{"compound": "Pt₅NiAs", "space_group": "P4/mmm", "method": "r²SCAN", "heat of formation [eV per atom]": -0.14}
{"compound": "SrAuAs", "space_group": "P6₃/mmc", "system": "constrained to the SrAuP lattice", "method": "PBEsol", "C44 [GPa]": 36.35, "Voigt-Reuss-Hill Poisson ratio ν_VRH": 0.289, "speed of sound (longitudinal, polycrystalline) [km s⁻¹]": 4.118, "v_t (polycrystal) [km s⁻¹]": 2.244, "elastic-constant Debye temperature T_D [K]": 264.0}
{"compound": "Nb₂GeAs₃", "space_group": "P4̄m2", "method": "LDA", "heat of formation [eV per atom]": -0.48}
{"compound": "Ir₄Zn₃In₃", "space_group": "P2/m", "method": "PBEsol", "elastic-constant Debye temperature T_D [K]": 246.9}
{"compound": "Cu₄ZnAl", "space_group": "P1̄", "method": "PET-OMat-S (machine-learned potential)", "lowest Γ-point phonon frequency excluding acoustic modes (imaginary reported as negative) [cm-1]": 80.19}
{"compound": "RuFeCo4", "space_group": "Pmmm", "method": "PBEsol+SOC", "DOS near E_F (about ±0.2 eV) [states/eV per atom]": 1.470, "largest local magnetic moment (spin contribution) [μ_B]": 2.456, "magnitude of the largest atomic orbital magnetic moment [μ_B]": 0.072}
{"compound": "Ru₂MoNiAl₄", "space_group": "P4mm", "method": "r²SCAN", "mean atomic volume [Å³/atom]": 13.4}
{"compound": "TaW₅Mo₄", "space_group": "P4/mmm", "system": "+1.5% isotropic strain within the (001) plane", "method": "PBEsol", "R(589 nm) [%]": 58.47, "589 nm refractive index": 3.860, "extinction coefficient at 589 nm": 3.683, "193 nm refractive index": 1.073, "extinction coefficient at 193 nm": 3.171}
{"compound": "K₂AuCuSe₂", "space_group": "C2/m", "system": "-0.75% isotropic strain within the (010) plane", "method": "r²SCAN", "theoretical smallest valence-to-conduction band gap at the same k-point [eV]": 1.698}
{"compound": "ordered Sn₀.₃₇₅Si₀.₆₂₅", "space_group": "Pmm2", "method": "GFN1-xTB (tight binding)", "K_0 [GPa]": 75}
{"compound": "CsMg₂Cu₂As₃", "space_group": "Pmmm", "method": "SevenNet-l3i5 (machine-learned potential)", "lowest Γ-point phonon frequency excluding acoustic modes (imaginary reported as negative) [cm-1]": 38.12}
{"compound": "Ca₂HfMoO₆", "space_group": "Fm3̄m", "method": "LDA", "mean atomic volume [Å³/atom]": 12.4}
{"compound": "NbSn₂Se₂Te₄", "space_group": "P3m1", "method": "optPBE-vdW", "DOS near E_F (about ±0.2 eV) [states/eV per atom]": 0.824}
{"compound": "InAlWO6", "space_group": "P-31c", "system": "-1.2% biaxial strain in the (11-20) plane", "method": "PBEsol", "electron effective mass m* [m_0]": 0.98}
{"compound": "Ta₃MnIr₄", "space_group": "Cmmm", "method": "optPBE-vdW", "DOS near E_F (about ±0.2 eV) [states/eV per atom]": 0.560, "near-E_F spin polarization [%]": 8.89, "largest local magnetic moment (spin contribution) [μ_B]": 1.882}
{"compound": "Pd₂PtCu₅", "space_group": "Cmmm", "method": "PET-OMat-S (machine-learned potential)", "remark": "without LO-TO splitting", "top zone-centre optical mode [cm-1]": 232}
{"compound": "Co₂FeAl", "space_group": "Fm3̄m", "system": "under biaxial strain of +2.4% in the (110) plane, other dimensions fixed", "method": "r²SCAN", "DOS near E_F (about ±0.2 eV) [states/eV per atom]": 0.407, "average electron speed at the Fermi level [10⁵ m/s]": 4.615, "near-E_F spin polarization [%]": -7.60, "largest local magnetic moment (spin contribution) [μ_B]": 2.986, "orbital magnetic moment μ_L of the most magnetic species [μ_B]": 0.039, "E_strained − E_unstrained [meV/atom]": 19.11, "observed": "CoFe0.5Al0.5 (Pm-3m): ordered moment = 2.68 μB (film, 10 nm, for Fe, 300 K, XMCD sum rules)"}
{"compound": "CuHg₂AlTe₄", "space_group": "Pmn2₁", "method": "mBJ", "onset of the high-absorption region (α ≥ 10/μm) [eV]": 1.909, "R(589 nm) [%]": 36.66, "589 nm refractive index": 3.809, "extinction coefficient at 589 nm": 0.965, "193 nm refractive index": 1.624, "extinction coefficient at 193 nm": 2.073}
{"compound": "In₂NAs", "space_group": "R3m", "method": "LDA", "DOS near E_F (about ±0.2 eV) [states/eV per atom]": 0.189}
{"compound": "Fe₁₃Ga₃", "space_group": "Amm2", "system": "P = 2.5 GPa", "method": "PBEsol", "mean atomic volume [Å³/atom]": 11.2}
{"compound": "Ba₂PtNi₃", "space_group": "R3̄m", "method": "PBEsol+DMFT", "largest paramagnetic-state d-shell local moment at long times [μ_B]": 0.088, "maximum equal-time d-shell moment [μ_B]": 0.928, "effective mass enhancement": 1.405}
{"compound": "Ta5AgIn4", "space_group": "P4/mmm", "system": "at 4 GPa", "method": "PBEsol", "mean atomic volume [Å³/atom]": 18.0}
{"compound": "NiAg", "space_group": "Pmma", "method": "MACE-MPA-0 (machine-learned potential)", "lowest Γ-point phonon frequency excluding acoustic modes (imaginary reported as negative) [cm-1]": 67.03}
{"compound": "CaMnAs", "space_group": "P4/nmm", "system": "P = 4.5 GPa", "method": "HSE06", "remark": "doubtful", "K_0 [GPa]": 78}
{"compound": "C₁₀H₄Br₂N₄S₄", "space_group": "P2₁/c", "system": "P = 3 GPa", "method": "r2SCAN+rVV10", "electron effective mass m* [m_0]": 1.52}
{"compound": "Nb4W5Co", "space_group": "P4/mmm", "method": "PBEsol", "R(589 nm) [%]": 62.10, "589 nm refractive index": 3.064, "extinction coefficient at 589 nm": 3.977, "193 nm refractive index": 1.134, "extinction coefficient at 193 nm": 3.101}
{"compound": "P2S3", "space_group": "Pnma", "method": "MGGAC", "hole eff. mass (directional harmonic avg.) [m_0]": 0.761, "median optical transition energy E_med [eV]": 4.113}
{"compound": "AgCu₂PSe₄", "space_group": "P4̄2m", "method": "MACE-MPA-0 (machine-learned potential)", "C44 [GPa]": 3.51, "Voigt-Reuss-Hill Poisson ratio ν_VRH": 0.335, "speed of sound (longitudinal, polycrystalline) [km s⁻¹]": 2.386, "v_t (polycrystal) [km s⁻¹]": 1.189, "elastic-constant Debye temperature T_D [K]": 129.7}
{"compound": "SiSn", "space_group": "P-3m1", "system": "+2% uniaxial strain along [11-20]", "method": "CHGNet 0.3.0 (machine-learned potential)", "mean atomic volume [Å³/atom]": 27.7}
{"compound": "SrMnO₃", "space_group": "R3̄c", "system": "ferromagnetic (0001) sheets with alternating magnetization", "method": "HSE06", "theoretical E_gap [eV]": 1.99, "observed": "SrMnO3 (4H hexagonal perovskite, P63/mmc): band gap = 2.5 eV (film, UV-Vis transmission)"}
{"compound": "SnTiH6", "space_group": "Fm-3m", "method": "rSCAN", "DOS near E_F (about ±0.2 eV) [states/eV per atom]": 0.784, "near-E_F spin polarization [%]": 98.70, "largest local magnetic moment (spin contribution) [μ_B]": 1.298}
{"compound": "CdSn₄S₅", "space_group": "I4/mmm", "method": "PBEsol", "mean atomic volume [Å³/atom]": 23.1}